First-principles data

| Crystal | Symmetry | System | Theory | Result | lab value |
|---|---|---|---|---|---|
| rhombohedral Al2Ga2InSb5 | R3m | Sn substitutional on Sb (SnSb) (next to 1 Al and 3 Ga), 1-in-20 replacement | PBE | a 4.446 Å; lattice constant c 54.82 Å; average distance from the impurity site to the 4 nearest atoms 2.670 Å; change in average atomic volume -0.119 % | - |
| rhombohedral Al4CoRu | R-3m | - | PBE | a 4.079 Å; lattice constant c 20.01 Å; crystal density 4.628 g/cm^3; average nearest-neighbor distance ⟨dNN⟩ 2.466 Å; shortest interatomic distance d_min 2.439 Å | - |
| monoclinic WNbSi4 | C2/m | - | PBE | a 8.674 Å; cell length b 3.259 Å; lattice constant c 6.518 Å; crystal density 7.562 g/cm^3; average nearest-neighbor distance ⟨dNN⟩ 2.654 Å; β (conventional cell) 112.0 deg | - |
| cubic Co2Zr | Fd-3m | - | LDA | a 6.740 Å | a = 6.9 Å (C15) |
| trigonal Ge2Sb2Te5 | - | Pb substitutional on Sb (PbSb), 12.5% Pb substitution | rVV10 | a 4.333 Å; lattice constant c 17.46 Å; average distance from the impurity site to the 6 nearest atoms 3.232 Å; change in average atomic volume -0.189 % | - |
| rhombohedral GaInPSb | R3m | Cd substitutional on Ga (CdGa), 14.3% Cd substitution | PBEsol | a 4.191 Å; lattice constant c 21.36 Å; average distance from the impurity site to the 4 nearest atoms 2.670 Å; change in average atomic volume 0.068 % | - |
| WC-type NbN | P-6m2 | - | r2SCAN | a 2.953 Å; lattice constant c 2.877 Å | a = 2.94, c = 2.79 Å (diffraction) |
| BiSbSeTe2 | C2/m | Br substituting for Te (next to 1 Bi and 2 Sb), 25% Br | r2SCAN+D3(BJ) | a 19.96 Å; cell length b 4.500 Å; lattice constant c 7.248 Å; average distance from the impurity site to the 3 nearest atoms 3.135 Å; change in average atomic volume 0.788 % | - |
| rhombohedral Al3InO6 | R3 | - | PBE | a 5.005 Å; lattice constant c 13.46 Å | - |
| monoclinic Zn3BeO4 | Cm | - | PBE | a 11.52 Å; cell length b 3.125 Å; lattice constant c 5.453 Å; β (conventional cell) 117.2 deg | - |
| tetragonal Ni3Co3Fe2 | P4mm | - | PBEsol | a 3.486 Å; lattice constant c 6.951 Å | - |
| LuNi2B2C | I4/mmm | - | PBE | a 3.471 Å; lattice constant c 10.55 Å; crystal density 8.513 g/cm^3; average nearest-neighbor distance ⟨dNN⟩ 1.849 Å; shortest interatomic distance d_min 1.492 Å | a = 3.464, c = 10.631 Å (diffraction) |
| CdIn2O4 | I41/amd | Al substituting for Cd, 1 in 4 | PBEsol | a 6.440 Å; lattice constant c 9.190 Å; average distance from the impurity site to the 4 nearest atoms 1.866 Å; change in average atomic volume -2.359 % | - |
| cubic MgO | Fm-3m | F substitutional on O (FO), 1-in-16 replacement | PBEsol | a 4.258 Å; average distance from the impurity site to the 6 nearest atoms 2.219 Å; change in average atomic volume 3.462 % | - |
| AlH3 | Pnnm | - | PBEsol | a 5.406 Å; cell length b 7.323 Å; lattice constant c 5.728 Å; crystal density 1.318 g/cm^3; average nearest-neighbor distance ⟨dNN⟩ 1.710 Å; shortest interatomic distance d_min 1.687 Å | a = 5.381, b = 7.356, c = 5.775 Å (293 K, diffraction, on the paper's own axes); AlH3 (R-3c): density = 1.48 g/cm³ |
| trigonal Sn3SeTe2 | P-3m1 | - | PBEsol | a 4.373 Å; lattice constant c 10.66 Å; crystal density 6.495 g/cm^3; average nearest-neighbor distance ⟨dNN⟩ 3.065 Å; shortest interatomic distance d_min 2.997 Å | - |
| WMoS3Se | P3m1 | Nb substituting for W (site 1 of 2), 16.7% Nb | PBE+D3(BJ) | a 3.196 Å; lattice constant c 24.39 Å; average distance from the impurity site to the 6 nearest atoms 2.495 Å; change in average atomic volume 0.392 % | - |
| rhombohedral ZnSiS3 | R3m | - | PBE+D3(BJ) | a 3.442 Å; lattice constant c 26.79 Å; crystal density 3.437 g/cm^3; average nearest-neighbor distance ⟨dNN⟩ 2.304 Å; average spacing between adjacent layers 8.930 Å | - |
| orthorhombic Ta2AsP | Imm2 | Hf substitutional on Ta (HfTa) (next to 2 As and 4 P), 5.56% Hf substitution | PBE | a 3.386 Å; cell length b 3.424 Å; lattice constant c 11.62 Å; average distance from the impurity site to the 6 nearest atoms 2.622 Å; change in average atomic volume 0.671 % | - |
| orthorhombic Sn2CuPt | Pnnm | - | PBEsol | a 5.213 Å; cell length b 7.029 Å; lattice constant c 4.170 Å; crystal density 10.78 g/cm^3; average nearest-neighbor distance ⟨dNN⟩ 2.639 Å; shortest interatomic distance d_min 2.606 Å | - |
| LaN3O6 | R3m | Ba substituting for La, 1 in 5 | PBEsol | a 10.39 Å; lattice constant c 4.338 Å; average distance from the impurity site to the 9 nearest atoms 2.790 Å; change in average atomic volume 2.795 % | - |
| 2-MnP4 | P-1 | Ge substituting for P (site 1 of 4), 1 in 24 | PBE | a 5.146 Å; cell length b 5.853 Å; lattice constant c 5.884 Å; average distance from the impurity site to the 4 nearest atoms 2.328 Å; change in average atomic volume 1.334 % | - |
| monoclinic Zn4MgO5 | C2/m | - | r2SCAN | a 9.978 Å; cell length b 3.012 Å; lattice constant c 7.369 Å; crystal density 6.304 g/cm^3; average nearest-neighbor distance ⟨dNN⟩ 2.116 Å; β (conventional cell) 119.5 deg | - |
| orthorhombic BaPd2SbBi | Pmm2 | Au substitutional on Pd (AuPd) (site 1 of 4), 12.5% Au substitution | PBE | a 4.882 Å; cell length b 4.896 Å; lattice constant c 11.00 Å; average distance from the impurity site to the 4 nearest atoms 2.870 Å; change in average atomic volume 0.981 % | - |
| MgZnO2 | Cm | Al substituting for Zn (site 2 of 2), 12.5% Al | PBE | a 11.87 Å; cell length b 3.303 Å; lattice constant c 5.675 Å; average distance from the impurity site to the 4 nearest atoms 1.822 Å; change in average atomic volume -0.007 % | - |
| monoclinic Li2NaF3 | P21/m | Pb substitutional on Na (PbNa), 1-in-4 replacement | PBEsol | a 6.153 Å; cell length b 2.953 Å; lattice constant c 7.786 Å; average distance from the impurity site to the 6 nearest atoms 2.678 Å; change in average atomic volume 22.12 % | - |
| CdHgS2 | R3m | - | r2SCAN | a 4.178 Å; lattice constant c 20.40 Å | - |
| double perovskite TaAlSr2O6 | Fm-3m | - | PBEsol | a 7.778 Å | a = 7.795 Å (polycrystal) |
| trigonal TeSe | P3221 | P substitutional on Se (PSe), +1.6% (0001) epitaxial strain, dopant fraction 1/12 | PBE+D3(BJ) | a 4.234 Å; lattice constant c 10.80 Å; average distance from the impurity site to the 2 nearest atoms 2.570 Å; change in average atomic volume -1.766 % | - |
| SrCu2O2 | I41/amd | - | PBE | a 5.536 Å; lattice constant c 9.830 Å | a = 5.469, c = 9.826 Å (powder) |
| tetragonal Zr3HfO8 | I-42m | - | r2SCAN | a 5.084 Å; lattice constant c 10.44 Å | - |
| In3PSb2 | P3m1 | - | PBE | a 4.533 Å; lattice constant c 11.13 Å; crystal density 5.188 g/cm^3; average nearest-neighbor distance ⟨dNN⟩ 2.724 Å; shortest interatomic distance d_min 2.586 Å | - |